## orthorhombic Mg4Sn3 [Immm], +3.6% shear strain between [100] and [010]
TASK results
density of states within about 0.2 eV of the Fermi level: 0.321 states/eV per atom

## Ir4As4Te3Se [R3]
r2SCAN results
hole mass (harmonic mean over directions): 0.354 m_e

## orthorhombic CaIrSiSn [Cmc21], at 2 GPa
HSE06 results
density of states within about 0.2 eV of the Fermi level: 0.257 states/eV per atom

## monoclinic W2Te [C2/m]
PBEsol results
volume: 19.2 Å³/atom

## zinc-blende aluminum arsenide, -3% biaxial strain in the (001) plane, other dimensions held
HSE06@PBE results
computed band gap: 1.89 eV
experiment: unstrained AlAs (F-43m): band gap = 2.17 eV (300 K)

## Zr8Ru3Pd [P4/mmm], on the lattice of Ti8Ru3Pd
r2SCAN results
bulk modulus: 304 GPa

## tetragonal V4GaPb [P4/mmm], on the lattice of V4GaGe
r2SCAN results
density of states within about 0.2 eV of the Fermi level: 0.615 states/eV per atom

## rhombohedral GeSi7 [R-3m]
PBEsol results
formation energy: 0.01 eV/atom

## trigonal Ti2VSnSe8 [P3m1], on the lattice of W2VSnSe8
rev-vdW-DF2 results
net magnetic moment: 0.08 μB/atom

## tetragonal Zr2MnIn [P4/mmm], at 7.5 GPa
PBEsol+DMFT results
largest lasting moment of a d shell in the paramagnet: 2.938 μB
largest instantaneous moment of a d shell: 3.260 μB

## La2AsSe [P4/mmm]
HSE06 results
remark: doubtful: it includes the strain energy of another functional's geometry
energy relative to the Pmmn order: 3.737 meV/atom

## monoclinic C4H2N10O7 [Pc], at 3 GPa
r²SCAN+D3(BJ) results
computed smallest direct gap: 2.409 eV

## monoclinic Cu6V2S4TeSe3 [Cm], +1% biaxial strain in the (001) plane
PBEsol results
hole mass (harmonic mean over directions): 0.526 m_e
energy relative to the unstrained cell: 0.835 meV/atom
mean in-plane stress, positive in tension: 0.733 GPa

## Nb2Rh3 [I4/mmm]
PET-OMat-S (machine-learned potential) results
formation energy: -0.35 eV/atom

## orthorhombic ZnAl5 [Cmmm]
SevenNet-0 (machine-learned potential) results
lowest optical phonon at the zone centre (negative if imaginary): 91.36 cm⁻¹

## tetragonal trinickel aluminide [I4/mmm]
PBEsol results
remark: doubtful: the average over energy may be far from the value at the Fermi level itself, and can even change the other way
density of states within about 0.2 eV of the Fermi level: 1.269 states/eV per atom

## C4Se6 [P21/c], at 4 GPa
rVV10 results
remark: doubtful
hole mass (harmonic mean over directions): 0.714 m_e

## hexagonal CaLa2Zn6 [P6/mmm]
PET-OMat-S (machine-learned potential) results
shear modulus (Hill average): 17.88 GPa
Young's modulus (Hill average): 47.39 GPa
elastic constant C11: 89.89 GPa
elastic constant C12: 44.69 GPa
elastic constant C13: 32.53 GPa
elastic constant C33: 43.98 GPa

## monoclinic TlGeTe3 [P21/m], at 1.5 GPa
r2SCAN results
remark: doubtful: the cells may differ in a second way, such as a distortion that only some of them made, so their differences needn't come from the stated change
density of states within about 0.2 eV of the Fermi level: 0.365 states/eV per atom

## tetragonal K2GaH5 [P4/mmm]
r2SCAN results
remark: doubtful: two programs disagree under PBEsol
volume: 15.3 Å³/atom

## tetragonal HfZrTi2Pd2 [I4/mmm], I4/mmm order with 100% unlike pairs
PBEsol results
formation energy: -0.47 eV/atom

## orthorhombic Cu2SiTe3 [Imm2]
PBEsol results
formation energy: -0.04 eV/atom

## monoclinic Sc2In2As3F3 [C2]
evGW0@r²SCAN results
onset of strong absorption (10 per μm): 1.925 eV
reflectance at 589 nm: 35.23 %
refractive index at 589 nm: 3.778
extinction coefficient at 589 nm: 0.711
refractive index at 193 nm: 1.382
extinction coefficient at 193 nm: 1.541

## Mn6B2Si [Immm], -2.4% biaxial strain in the (100) plane, other dimensions held
MACE-MPA-0 (machine-learned potential) results
energy relative to the unstrained cell: 16.50 meV/atom
mean in-plane stress, positive in tension: -12.20 GPa

## Zn6Hg2S6TeSe [Imm2], -1.6% biaxial strain in the (001) plane
HSE06 results
lattice constant a: 7.878 Å
lattice constant b: 7.900 Å
lattice constant c: 11.59 Å
density: 5.489 g/cm³
mean distance to the nearest neighbour: 2.389 Å
shortest distance from Te to its first shell of neighbours: 2.583 Å

## Rb6GaBAs4 [C2]
PET-MAD-S 1.6+D3(BJ) (machine-learned potential) results
remark: without LO-TO splitting
highest zone-center phonon frequency: 976 cm-1

## B19 TiAu [Pmma], +1.5% uniaxial strain along [010], other dimensions held
EAM (force field) results
energy relative to the unstrained cell: 1.875 meV/atom
uniaxial stress, positive in tension: 2.178 GPa

## CdAlNO [Pmc21]
LAK results
computed smallest direct gap: 2.171 eV

## orthorhombic chromium ditelluride [Pnnm], +1% biaxial strain in the (001) plane
r2SCAN results
remark: not the ground state
net magnetic moment: 0.00 μB/atom
experiment: unstrained CrTe2 (P-3m1): saturation moment per atom = 0.5667 μB

## tetragonal Cs2NbO3F [I4mm]
HSE06 results
computed smallest direct gap: 3.825 eV
hole mass (harmonic mean over directions): 1.584 m_e

## rhombohedral Hg2Mg5S4Se3 [R3m]
PBEsol results
formation energy: -0.98 eV/atom

## monoclinic Sc2In2P3F3 [C2], +3% uniaxial strain along [010]
HSE06 results
volume: 20.6 Å³/atom